Calculated properties

compound, symmetry, system, theory, remark, result, measured
nickelous oxide, "P6₃/mmc, #194", -, DFT (PBE), -, volume per atom 9 Å^3/atom, NiO (Fm-3m): volume = 9.11 Å³/atom (diffraction)
BaSrPd4Sb4, C2/m, -, PET-OMAD-S (machine-learned potential), -, formation energy -0.8 eV per atom, -
rhombohedral yttrium oxide fluoride, "R3̄m, #166", initial space group R3̄m, r2SCAN meta-GGA, -, energy relative to the P4/nmm phase -16.88 meV atom⁻¹, -
RuCoIr2Si8, P4mm, -, DFT (PBEsol), -, mass per unit volume 7.372 g cm⁻³; mean nearest-neighbour distance 2.392 Å; lattice parameter a 3.844 Å; c 11.72 Å; mean distance between the iridium site and the 8 closest atoms 2.455 Å, -
TaTiB2, R-3m, -, MACE-MPA-0 (machine-learned potential), -, volume per atom 12 Å^3/atom, -
InGaAlSb₃, "P3m1, #156", +0.5% (0001) biaxial strain, DFT (PBE), -, out-of-plane strain normal to (0001) -0.255 %, -
osbornite (titanium(III) nitride), -, -, r2SCAN meta-GGA, -, density of electronic states g(E) within roughly 0.2 eV on either side of the Fermi level 0.401 states/eV per atom; mean Fermi speed 7.380 10⁵ m/s, -
BeCu₃O₄, "P3m1, #156", -, DFT (PBEsol), -, mass per unit volume 5.617 g cm⁻³; mean nearest-neighbour distance 1.801 Å; lattice parameter a 2.908 Å; c 10.64 Å; mean distance between the copper site and the 4 closest atoms 1.921 Å, -
Co2Cu, I4/mmm, -, MACE-MPA-0 (machine-learned potential), -, elastic stiffness constant C44 117.7 GPa; ν_VRH 0.292; longitudinal wave velocity of the polycrystalline aggregate 5.572 km s⁻¹; aggregate shear-wave velocity V_S 3.022 km s⁻¹; elastic-constant Debye temperature T_D 446.9 K, -
Bi₂FeAlO₆, "R3, #146", "ε_[0001] = +0.75%, uniaxial", MACE-MPA-0 (machine-learned potential), not the ground state, "energy relative to the unstrained structure 0.340 meV atom⁻¹; uniaxial stress (+ tensile, − compressive) 1.161 GPa", -
Al₄Sb₃P, "P4̄3m, #215", -, r2SCAN+D3(BJ), -, formation energy -0.3 eV per atom, -
Ga₃Al₂Sb₅, "R3m, #160", -, DFT-LDA, -, volume per atom 28 Å^3/atom, -
Mn₂Se₃O₉, "P6₃/m, #176", -, PBE+U, -, highest spin magnetic moment among all atomic sites 4.160 μB, -
hexagonal lithium iodide, -, "+2.4% (0001) biaxial strain, out-of-plane dimension fixed", GW (G0W0@PBE), -, "calculated direct gap E_g,dir 6.299 eV", "LiI (P63mc): optical gap = 6.12 eV (film, exciton spectrum)"
Zr₃Mo₃C₄Si₂, "P3̄m1, #164", -, revPBE, -, density of electronic states g(E) within roughly 0.4 eV on either side of the Fermi level 0.486 states/eV per atom, -
Cd₄HgTe₅, "R3m, #160", -, Stillinger-Weber (force field), without LO-TO splitting, highest-frequency Γ mode without LO–TO splitting 203 cm^-1, -
SiGe₅N₈, "Pm, #6", -, r2SCAN meta-GGA, doubtful, hole effective mass (harmonic mean over directions) 6.428 mₑ, -
rock salt potassium iodide, -, -, DFT (PBEsol), -, calculated band gap E_g 3.9 eV, band gap = 6.2 eV (rocksalt)
FePtNi6, P4/mmm, +1.5% uniaxial strain along [001], DFT (PBE), -, lattice parameter a 3.587 Å; c 7.282 Å; mass per unit volume 10.69 g cm⁻³; mean nearest-neighbour distance 2.510 Å; distance from iron to the closest atom in its first coordination shell 2.501 Å; first-shell Fe bond distance (max.) 2.536 Å, -
Ta₄MnS₈, "P6₃/mmc, #194", -, DFT (PBE), -, volume per atom 19 Å^3/atom, -
SiGe₅, "I4̄m2, #119", -, PET-OMAD-S (machine-learned potential), -, minimum optical phonon frequency ω_min at the Γ point (imaginary modes negative) 74.73 cm^-1, -
Hf₄C₃N, "R3̄m, #166", -, AM05, -, density of electronic states g(E) within roughly 0.2 eV on either side of the Fermi level 0.150 states/eV per atom, -
SrAl₂SnO₆, "R32, #155", -, DFT (PBEsol), -, mass per unit volume 5.687 g cm⁻³; mean nearest-neighbour distance 1.962 Å; lattice parameter a 5.264 Å; c 13.01 Å; mean distance between the strontium site and the 12 closest atoms 2.671 Å, -
NbMo₃Se₈, "Pmm2, #25", -, GFN1-xTB (tight binding), doubtful: it relaxed to a cell whose proportions differ from the given one's by over 8%, volume per atom 19 Å^3/atom, -